NaYTl₂ in Fm3̄m; r²SCAN; average volume per atom 26 A^3/atom
TlAl3(BO3)4 in R32; r²SCAN; average volume per atom 9 A^3/atom
Ba₂Sb in I4/mmm; r2SCAN+rVV10; average volume per atom 43 A^3/atom
CsSiBr₃ in R3m; r²SCAN; average volume per atom 36 A^3/atom
Na₂PdH₂ in I4/mmm; r²SCAN; average volume per atom 14 A^3/atom
bixbyite diindium trioxide in Ia3̄; r2SCAN+rVV10; average volume per atom 13 A^3/atom; vs expt.: volume 12.94 Å³/atom (diffraction)
YAuSn in P6₃mc; r²SCAN; average volume per atom 24 A^3/atom; vs expt.: volume 22.87 Å³/atom (diffraction)
Yb2P in R-3m; r²SCAN; average volume per atom 30 A^3/atom
AgNbS₂ in R3̄m; r2SCAN+rVV10; average volume per atom 18 A^3/atom
Cr₂SeS₂ in Immm; r2SCAN+rVV10; average volume per atom 19 A^3/atom
SrRh2B2 in I4/mmm; r²SCAN; average volume per atom 16 A^3/atom; vs expt.: SrRh2B2 (Fddd): volume 15.02 Å³/atom (diffraction)
PbHfO₃ (lead hafnium oxide) in R3m; r²SCAN; average volume per atom 14 A^3/atom; vs expt.: PbHfO3 (Pbam): volume 14.10 Å³/atom (100 K, diffraction)
TlSnI₃ (thallium tin triiodide) in Cmcm; r2SCAN+rVV10; average volume per atom 39 A^3/atom
Na4Cd2As2O in I4/mmm; HSE06; average volume per atom 21 A^3/atom
Sr₃InN in Pm3̄m; r²SCAN; average volume per atom 30 A^3/atom
NbVO2Br4 in C2; r2SCAN+rVV10; average volume per atom 22 A^3/atom
CaYC in R3m; r2SCAN+rVV10; average volume per atom 25 A^3/atom
LaNiBi in F4̄3m; r2SCAN+rVV10; average volume per atom 25 A^3/atom
LiMnS₂ in I4₁/amd; r²SCAN; average volume per atom 16 A^3/atom
Zn₂(CN₂)Cl₂ in C2/m; r2SCAN+D4; average volume per atom 17 A^3/atom
TiTaB₂ in P1̄, without spin polarization; r²SCAN; average volume per atom 11 A^3/atom
NbRuB₃ in Cmcm; r²SCAN; average volume per atom 9 A^3/atom
LaPtIn in P6̄2m; r²SCAN; average volume per atom 24 A^3/atom
PdIBr in P2₁/c; r2SCAN+rVV10; average volume per atom 29 A^3/atom
TaNb₂Ge in P4₂/mmc; r²SCAN; average volume per atom 17 A^3/atom
Zr₂TcAl in P4/mmm; r²SCAN; average volume per atom 19 A^3/atom
CaGa₂As₂O₇ in R32; HSE06; average volume per atom 15 A^3/atom
CsYHgSe₃ in Cmcm; r2SCAN+rVV10; average volume per atom 31 A^3/atom; vs expt.: volume 30.65 Å³/atom (153 K, diffraction)
CuCl (copper monochloride) in P4₂/ncm; r²SCAN; average volume per atom 23 A^3/atom; vs expt.: CuCl (P63mc): volume 21.25 Å³/atom (diffraction)
YTc2 in P63/mmc; r²SCAN; average volume per atom 18 A^3/atom; vs expt.: volume 18.43 Å³/atom (diffraction)
AsSBr in Ama2; optB86b-vdW; average volume per atom 30 A^3/atom
BaCu₂O₄ in I4₁/a; r²SCAN; average volume per atom 13 A^3/atom